Simulation summary

Compound; Symmetry; System; Functional; Remark; Result; measured
ordered Ga0.5Al0.5P0.75Sb0.25; Pm, #6; -; MACE-MPA-0 (machine-learned potential); -; lowest q = 0 optical phonon frequency ν_opt (minus sign if imaginary) 69.95 cm-1; -
WSiC2; I-42d, #122; biaxially strained by +1% in the (001) plane; DFT-PBEsol; -; lattice strain perpendicular to the (001) planes -1.276 %; -
In2PAs; P3m1; +1% biaxial strain in the (0001) plane; AM05; doubtful: the gap is so narrow that the bands may be crossed or inverted; calculated smallest valence-to-conduction band gap at the same k-point 0.079 eV; -
Bi2ScAlO6; P4/mmm, #123; -; DFT (r2SCAN); doubtful; direction-averaged hole mass mh (harmonic mean) 1.488 m_0; -
BaHg2As2; I4/mmm; +2.4% uniaxial strain along [110]; WC; -; mean atomic volume 25.2 Å³/atom; -
GeTiO4; F-43m, #216; -; SevenNet-l3i5 (machine-learned potential); -; mean atomic volume 23.2 Å³/atom; -
DyCeFe2Si2; P4mm, #99; biaxially strained by +1% in the (001) plane; PET-OMat-S (machine-learned potential); -; mean atomic volume 18.0 Å³/atom; -
ZrSiC2; R3m; +2.25% uniaxial strain along [0001], other dimensions held; DFT-PBEsol; doubtful; "mean high-frequency relative permittivity 15.06; isotropically averaged refractive index n(λ → ∞) 3.880"; -
ordered Si1.5Ge1.5N4; R3, #146; -; DFT (r2SCAN); -; mean atomic volume 10.4 Å³/atom; -
PbNi3S4; Pmmm, #47; -; DFT (LDA); -; formation enthalpy -0.37 eV per atom; -
MgO; P42/mnm; -; PET-OMat-S (machine-learned potential); -; mean atomic volume 12.8 Å³/atom; MgO (Fm-3m): volume 9.35 Å³/atom (300 K, diffraction)
Co4Cu; Cm, #8; -1% strain applied along the [100] axis; DFT-PBEsol; -; "d_max from Cu to its first coordination shell 2.488 angstrom; average transverse strain 0.314 %"; -